Computed values

Within rVV10, sulfur-site oxygen ($\mathrm{O_{S}}$) (site 2 of 4) in ordered HfSSe$_{0.25}$Te$_{0.75}$ (#156) (1 out of 12) is found to have a substitution energy of -2.1 eV.
Within HISS, Sr$_2$ZnPAs (100) (#36) (4.2-Å-thick slab) is found to have a computed smallest direct gap of 1.013 eV.
Within HSE06+D3(BJ), a 2D slab of Ca$_2$FeO$_3$Br (#129) (1 ML) (remark: not the ground state) is found to have a magnetic moment of 0.7 μB per atom.
Within vdW-DF3-opt1, a neutral platinum interstitial ($\mathrm{Pt_{i}}$) in HfPtSi (#11) (calculated in a cell of 36 atoms) is found to have a density of states within about 0.4 eV of the Fermi level of 0.350 states/eV per atom.
Within PBEsol, CoS2Cl2 (C2/m) (remark: doubtful) is found to have an electron effective mass of 0.70 electron masses.
Within r2SCAN, a neutral Zn-on-Y antisite in Y2AuZn7 (P-4m2) (30-atom cell, from the pure elements) is found to have a formation energy of 2.9 eV.
Within PET-MAD-S 1.6 (machine-learned potential), indium-site cadmium ($\mathrm{Cd_{In}}$) in SrPtIn (#157) (1 out of 9) is found to have a substitution energy of 0.4 eV.
Within BEEF-vdW, SnPb$_4$HgSe$_6$ (#5) (remark: doubtful: it includes the strain energy of another functional's geometry) is found to have an energy of mixing from Sn5HgSe6 and Pb5HgSe6 in the C2/m structure of -0.410 meV/atom.
HfNiP (11-20) (#194) (3.7-Å-thick slab) was studied in LDA (remark: doubtful: it includes the strain energy of another functional's geometry), where its surface energy equals 2.4 J/m².
HfV$_3$N$_4$ (#221) was studied in HSE06, where its density of states within about 0.4 eV of the Fermi level equals 0.599 states/eV per atom.
NbCoGe (110) (#216) (18.0-Å-thick slab) was studied in r2SCAN (remark: doubtful: the gap is so narrow that the bands may be crossed or inverted), where its computed smallest direct gap equals 0.137 eV.
Within PBEsol, ordered Sn$_{0.25}$Ge$_{0.75}$S$_{0.5}$Se$_{0.5}$ (11-20) (#160) (9.8-Å-thick slab) is found to have a mean distance to the nearest neighbour of 2.479 Å, a distance between the film's outermost nuclei of 7.976 Å and a shortest distance between two atoms of 2.276 Å.
Within PBEsol, the (100) surface of Ag3BrI2 (Imm2) (11.3 Å film) is found to have a surface energy of 0.1 J/m².
Within PBEsol, hexagonal vanadium diboride is found to have a volume of 8 Å³ per atom. When it is measured, the volume is 7.82 Å³/atom (diffraction).
Within SOGGA, gold-site mercury ($\mathrm{Hg_{Au}}$) in Y$_6$AuAg$_5$ (#10) (1 out of 4) is found to have a density of states within about 0.4 eV of the Fermi level of 0.792 states/eV per atom.
BaSr$_2$CrF$_8$ (110) (#2) (7.1-Å-thick slab) was studied in r2SCAN+rVV10, where its computed band gap equals 2.7 eV.